Calculated properties

Formula & Symmetry & Case & Theory & Calculated band gap [eV] & measured \\
\hline
tetragonal Nb-Mo-W-Al compound NbMoWAl & P4/mmm & 2 + 2 superlattice & r²SCAN & 0.00 & - \\
rhombohedral Ba-Pd-Ga compound BaPd$_2$Ga & R$\bar{3}$m & - & PBEsol+DMFT & 0.00 & - \\
Cu2O3 & Fdd2 & - & HSE & 1.43 & - \\
rhombohedral Ni-Cu-In compound Ni$_5$CuIn$_2$ & R$\bar{3}$m & - & GGA-PBEsol & 0.00 & - \\
orthorhombic BSiGeAs & I2$_1$2$_1$2$_1$ & 1 + 1 superlattice & MN12-L & 0.36 & - \\
BaSrAu3Al4As & Pmm2 & 1 + 1 superlattice & TM & 0.00 & - \\
orthorhombic Sc$_4$Zn$_2$SeS & Amm2 & 1 + 1 superlattice & vdW-DF3-opt1 & 0.00 & - \\
orthorhombic indium gold bismuth antimonide (In$_2$Au$_4$BiSb) & Amm2 & 1 + 1 superlattice & HSE & 0.00 & - \\
monoclinic magnesium cadmium carbide (MgCdC$_3$) & P2/m & 1 + 1 superlattice & WC & 0.00 & - \\
tetragonal ordered Ta$_{0.5}$Nb$_{0.5}$Al$_3$ & P4/nmm & 2 + 2 superlattice & HSE & 0.00 & - \\
delafossite silver aluminate & R$\bar{3}$m & - & r²SCAN0 & 3.87 & optical gap = 3.6 eV (powder, diffuse reflectance) \\
trigonal Ba$_2$H$_2$O$_2$BrCl & P3m1 & 2 + 2 superlattice & HSE & 5.86 & - \\